Computed values

1. tetragonal Pd2CuIn3 [P4/mmm, no. 123]: DFT-r2SCAN average volume per atom 17.2 Å3/atom
2. tetragonal TiNbMoAl [P4mm, no. 99]: DFT-r2SCAN average volume per atom 16.4 Å3/atom
3. tetragonal Ca2Au3 [P4/mbm, no. 127]: DFT-r2SCAN average volume per atom 23.2 Å3/atom
4. monoclinic CaLa2YS4 [P2/m, no. 10]: DFT-r2SCAN average volume per atom 23.7 Å3/atom
5. orthorhombic NaCo2F5 [Cmcm, no. 63]: r²SCAN+U average volume per atom 12.8 Å3/atom
6. V2RuRh [C2/m]: DFT-r2SCAN average volume per atom 13.5 Å3/atom
7. Mg8Rh2Ir [C2/m]: DFT-r2SCAN average volume per atom 17.1 Å3/atom
8. tetragonal Cs3PdCl5 [P4/mbm, no. 127]: r²SCAN+rVV10 average volume per atom 33.9 Å3/atom
9. triclinic Cu7Zn4Al [P-1, no. 2]: DFT-r2SCAN average volume per atom 12.3 Å3/atom
10. tetragonal Mg5Pd4Pt [P4/mmm, no. 123]: DFT-r2SCAN average volume per atom 15.6 Å3/atom
11. C12H22Co5O14 [P-1]: r²SCAN+rVV10 average volume per atom 8.8 Å3/atom [measured: volume = 9.26 Å³/atom (293 K, diffraction)]
12. cubic Fr2TlYBr6 [Fm-3m, no. 225]: r²SCAN+rVV10 average volume per atom 40.9 Å3/atom
13. K5SnBi3 [P21/c]: r²SCAN+rVV10 average volume per atom 39.7 Å3/atom [measured: volume = 40.47 Å³/atom (diffraction)]
14. Mg2ZnSi2 [P-1]: DFT-r2SCAN average volume per atom 17.8 Å3/atom
15. BaPdO3 [P63mc]: DFT-r2SCAN average volume per atom 15.1 Å3/atom
16. rhombohedral K3SbSeS3 [R3c, no. 161]: r²SCAN+rVV10 average volume per atom 29.2 Å3/atom
17. orthorhombic Sr5Sb4 [Cmce, no. 64]: r²SCAN+rVV10 average volume per atom 35.2 Å3/atom
18. orthorhombic CaRhSn2 [Cmcm, no. 63]: DFT-r2SCAN average volume per atom 22.2 Å3/atom
19. tetragonal Sr2CoAsN [P4/mmm, no. 123]: DFT-r2SCAN average volume per atom 21.3 Å3/atom
20. triclinic TlSi3BO8 [P-1, no. 2]: DFT-r2SCAN average volume per atom 12.8 Å3/atom
21. tetragonal La2ScIn [P4/mmm, no. 123]: DFT-r2SCAN average volume per atom 29.5 Å3/atom
22. monoclinic RbKNaBr3 [P21/m, no. 11]: r²SCAN+rVV10 average volume per atom 34.0 Å3/atom
23. monoclinic Y6Pd2S [P21/c, no. 14]: DFT-r2SCAN average volume per atom 26.5 Å3/atom
24. monoclinic Li2HoSbS4 [P2/m, no. 10]: DFT-r2SCAN average volume per atom 20.3 Å3/atom